According to r2SCAN, Be2GeSiP4 [Pc] (temperature: 300) has a lattice thermal conductivity along c at 300 K by the Boltzmann equation in r2SCAN of 65.27 W/(m K).
Measurements on Al2O3 (R-3c) find a band gap of 8.8 eV. Measurements on Al2O3 (sapphire, R-3c) find a density of 3.98 g/cm³ (293 K). At the HSE06 level, aluminum(III) oxide [No. 36] shows a computed least direct gap of 6.05 eV, a density of 2.57 g/cm³ and an energy above competing phases of 71 meV/atom.
At the phonons alone in PBEsol, with the spins held in order, at 300 K level, TaNbMn2Co4 [No. 123] shows a phonon-limited resistivity at 300 K of 15.88 μΩ cm and a phonon-limited mean free path of electrons at 300 K of 14.6 nm.
According to perturbation theory (r²SCAN), Ba4PdAs2 [No. 122] (temperature: 600, bands: hse06, carriers: electrons, doping: 19) has an electronic permittivity, as AMSET was given it of 11.5.
According to Boltzmann equation in PET-MAD, on a structure that the potential relaxed and DFT didn't, TiGeO4 [No. 65] (temperature: 300, grain: 20) has a mean lattice thermal conductivity in grains of 20 nm at 300 K by the Boltzmann equation in a learned potential of 8.64 W/(m K).
At the r2SCAN level, ScZr2Pd [No. 63] shows a net moment of 0.0 μB per atom.
According to r2SCAN, the (40-1) surface of NdCrOS2 [C2/m] (remark: perhaps lowered by a distortion) has a surface energy of 1.6 J/m².
At the r2SCAN level, Mo2RuAl4B2 [No. 119] shows a phonon-limited resistivity at 300 K along the best direction of 22.38 μΩ cm.
According to r2SCAN, V2Mo(105) [No. 139] has a surface energy of 2.9 J/m².
At the Eliashberg theory (on r²SCAN's linear response, with PBEsol's spin-orbit correction) level, Au2TlSb [No. 187] (spin-orbit: if heavy) shows a coherence length without defects in r2SCAN, with any correction for spin-orbit coupling of 559 nm and a product of λ and the phonons' mean square energy in r2SCAN, with any correction for spin-orbit coupling of 41 meV².
At the r²SCAN+rVV10 level, In4ZrTiSe10(011) [No. 1] (remark: perhaps lowered by a distortion) shows a surface energy of 0.4 J/m².
According to r2SCAN, HfTi4Mo3(10-17) [No. 166] has a surface energy of 2.3 J/m².
According to PBEsol, InMoN2 [No. 156] has a volume of 13 Å³ per atom.
Experiment gives LiAlGe (F-43m) a volume of 17.81 Å³/atom (293 K, diffraction). According to r2SCAN, LiAlGe [No. 129] has a volume of 18 Å³ per atom.
According to r²SCAN+rVV10, from the optical spectrum, PrNdTe2 [P63mc] has a plasma energy of the free electrons of 2.48 eV.
According to r2SCAN, Os5Al3 [No. 123] has a shear modulus of 157 GPa and a Young's modulus of 399 GPa.
At the r2SCAN level, Ca5MgZn8O2N8 [No. 166] shows a shear modulus of 86 GPa and a Young's modulus of 212 GPa.
At the r2SCAN level, PdPtZn2 [No. 123] shows a bulk modulus of 179 GPa.
According to r2SCAN, CaTiTa3V2Co2Ru4Sb7 [R3m] has an energy of formation of -0.5 eV per atom.
At the HSE06 level, BS [C2/m] shows a computed least direct gap of 3.92 eV.
At the r²SCAN+U level, VMoO5F [P-1] shows a net moment of 0.0 μB per atom.
At the r²SCAN+rVV10 level, Ag3TaTe4 [No. 215] shows a volume of 32 Å³ per atom.
According to r²SCAN+rVV10, from the Fermi surface, TbCo3B2 [No. 191] has a mean plasma frequency of 3.07 eV.
At the r2SCAN level, LaPdAs(10-12) [No. 194] shows a surface energy of 1.0 J/m².